Simulation summary

1. Ir-Pt compound IrPt$_4$ (I4/m, no. 87): OFR2 volume 14.9 Å³ per atom
2. Rh-Zn-In compound Rh$_3$Zn$_2$In (P4/mmm, no. 123): r²SCAN+D3(BJ) volume 14.1 Å³ per atom
3. Hf$_3$ZrTi$_2$Au$_3$Cu$_3$ (Cmm2, no. 35): DFT-PBEsol (remark: doubtful: it relaxed to a cell whose proportions differ from the given one's by over 8%) volume 16.9 Å³ per atom
4. AgCuCdGeSe4 (I-4): r²SCAN+rVV10 volume 24.3 Å³ per atom
5. ZnGa2ZrN4 (I-4): DFT-r2SCAN volume 12.5 Å³ per atom
6. ordered Mg$_{0.4}$Cd$_{0.6}$S (R3m, no. 160), under 0.5 GPa pressure: DFT (LDA) volume 23.3 Å³ per atom
7. rubidium mercury phosphide (Rb$_4$HgP$_2$) (R-3m, no. 166): PET-OMAD-S (machine-learned potential) volume 38.8 Å³ per atom
8. cesium rubidium palladium fluoride (CsRbPdF$_4$) (Pmmm, no. 47): r²SCAN+SOC volume 22.7 Å³ per atom
9. V-Mn compound VMn$_3$ (Pm-3m, no. 221): HSEsol volume 10.7 Å³ per atom
10. h-boron nitride, under 6 GPa pressure: rev-vdW-DF2 volume 8.0 Å³ per atom [observed: BN (P63/mmc) at ambient pressure: volume 9.04 Å³/atom (diffraction)]
11. magnesium rhodium oxide (MgRh$_2$O$_6$) (P-31m, no. 162): rev-vdW-DF2 volume 10.6 Å³ per atom
12. GaB$_2$Sb$_3$ (P3m1, no. 156): DFT (LDA) volume 20.6 Å³ per atom
13. Ba-Zn-Al compound Ba$_2$Zn$_2$Al (Immm, no. 71): DFT (LDA) volume 27.2 Å³ per atom
14. La-Zn-In compound La$_3$ZnIn$_2$ (P4/mmm, no. 123), (001) in-plane biaxial strain of +1.5%: PET-MAD-S 1.6 (machine-learned potential) volume 29.0 Å³ per atom
15. Nb-Al compound NbAl$_2$ (P6/mmm, no. 191): DFT-HSE06 volume 16.1 Å³ per atom
16. L21 TaCo$_2$Al, (001) in-plane biaxial strain of -2.25%: DFT-HSE06 volume 12.8 Å³ per atom
17. Cd$_5$ZnSeS$_3$Te$_2$ (Cm, no. 8): DFT-r2SCAN volume 28.0 Å³ per atom
18. thallium gold iodide (TlAuI$_2$) (C2/m, no. 12), ε_[001] = -0.5%, uniaxial: DFT-r2SCAN volume 42.4 Å³ per atom
19. cadmium nitride (P6$_3$/mmc, no. 194): PBEsol+D3(BJ) volume 15.5 Å³ per atom
20. V-Cu compound V$_2$Cu (P2$_1$/m, no. 11): DFT-r2SCAN volume 12.6 Å³ per atom
21. Ag2ZrCl6 (R-3), +1% biaxial strain in the (0001) plane: PET-MAD-S 1.6+D3(BJ) (machine-learned potential) volume 24.7 Å³ per atom
22. SrPd2In (P63/mmc), +0.5% uniaxial strain along [11-20]: HSEsol volume 23.1 Å³ per atom
23. SrCuSi (P-6m2): OFR2 volume 22.2 Å³ per atom
24. ordered InAs$_{0.4}$Sb$_{0.6}$ (Imm2, no. 44): DFT-r2SCAN volume 32.4 Å³ per atom